compound & space group & system & functional & remark & result & experiment \\
\hline
Ni6Al5Sn & Cmmm & - & GGA-PBEsol & - & bulk modulus 168 GPa & - \\
RuSrTeO$_{6}$ & P$\bar{3}$1m & - & MACE-MPA-0+D3(BJ) (machine-learned potential) & - & formation energy -1.64 eV per atom & - \\
Cr11Si5 & Pm-3m & - & GGA-PBEsol & doubtful & density of states within about 0.4 eV of the Fermi level 0.993 states/eV per atom; spin polarisation near the Fermi level -20.91 %; shear modulus (Hill average) 71.53 GPa; Young's modulus (Hill average) 193.4 GPa; elastic constant C11 269.6 GPa; elastic constant C12 191.7 GPa & - \\
tetragonal IrV & - & - & r²SCAN & - & lattice constant a 2.745 Å; lattice constant c 3.637 Å; density 14.73 g/cm³; mean distance to the nearest neighbour 2.660 Å & a = 2.77, c = 3.651 Å (diffraction) \\
Ge5Si2 & R3m & at 3 GPa & r²SCAN & - & hole mass (harmonic mean over directions) 0.121 m_e & - \\
rubidium aluminum fluoride Rb$_{3}$AlF$_{6}$ & I4/mmm & - & HSE & - & theoretical band gap 7.57 eV & - \\
uranium copper phosphide UCu$_{2}$P$_{2}$ & P$\bar{3}$m1 & +1.5% (10$\bar{1}$0) biaxial strain & PBEsol+SOC & - & theoretical band gap 0.00 eV & - \\
Sc3CoPt2 & P4/mmm & - & GGA-PBEsol & - & magnetic moment 0.07 μB per atom & - \\
CdBa$_{2}$B$_{2}$O$_{6}$ & R$\bar{3}$m & lattice parameters set to Ba$_{2}$MgB$_{2}$O$_{6}$ values & SOGGA & - & theoretical smallest direct gap 3.675 eV & - \\
Pt-Ni-In compound PtNi$_{4}$In & P$\bar{6}$m2 & - & SevenNet-l3i5 (machine-learned potential) & - & volume 13.2 Å³ per atom & - \\
InNbP2O8 & C2/m & at 9 GPa & GGA-PBEsol & - & onset of strong absorption (10 per μm) 0.740 eV; refractive index at 193 nm 1.805; extinction coefficient at 193 nm 0.745 & - \\
aluminum niobate (AlNbO$_{4}$) & P2$_{1}$2$_{1}$2 & +0.5% (100) biaxial strain & vdW-DF-cx & - & energy relative to the unstrained cell 0.537 meV/atom; mean in-plane stress, positive in tension 1.671 GPa & - \\
Nb-Au-Co compound NbAu$_{2}$Co & P4/mmm & - & DFT-LDA & - & theoretical band gap 0.00 eV & - \\
AlAgMo2O8 & #164 & - & HSE & - & volume 14.5 Å³ per atom & - \\
Hg$_{2}$SeTe & I2$_{1}$2$_{1}$2$_{1}$ & - & DFT-LDA & doubtful: it includes the strain energy of another functional's geometry & energy relative to the P-4m2 order with 33% unlike pairs -1.711 meV/atom & - \\
La$_{2}$MgSiO$_{6}$ & R$\bar{3}$ & -2.4% (0001) biaxial strain & r²SCAN & - & electron effective mass 0.64 electron masses & - \\
C$_{4}$H$_{12}$F$_{4}$O$_{2}$Te$_{2}$Pb$_{2}$ & P$\bar{1}$ & external pressure of 4.5 GPa & r²SCAN+rVV10+SOC & - & electron effective mass 0.78 electron masses & - \\
C$_{6}$H$_{3}$F$_{3}$ & C2/c & external pressure of 1 GPa & HSE06+BSE & - & binding energy of the lowest direct exciton 2.539 eV; energy of the lowest bright exciton 3.847 eV; refractive index at 589 nm with excitons 1.761 & - \\
rubidium sodium iron bromide Rb$_{2}$NaFeBr$_{6}$ & Fm$\bar{3}$m & - & GGA-PBEsol & not the ground state & formation energy -1.30 eV per atom & - \\
Ti-Fe compound Ti$_{3}$Fe & P6$_{3}$/mmc & - & GGA-PBEsol & - & lowest optical phonon at the zone centre (negative if imaginary) -163.4 cm⁻¹ & - \\
Al$_{2}$In$_{3}$Sb$_{2}$As$_{3}$ & Imm2 & - & N12 & - & volume 28.1 Å³ per atom & - \\
TaAlSi & P3112 & - & HSE & - & bulk modulus 169 GPa & - \\
calcium iron carbide CaFe$_{2}$C$_{2}$ & I4/mmm & external pressure of 2 GPa & GGA-PBEsol & - & volume 11.4 Å³ per atom & - \\
Tl2IrBr5 & P4/mmm & - & DFT-LDA & doubtful & density of states within about 0.2 eV of the Fermi level 0.561 states/eV per atom & - \\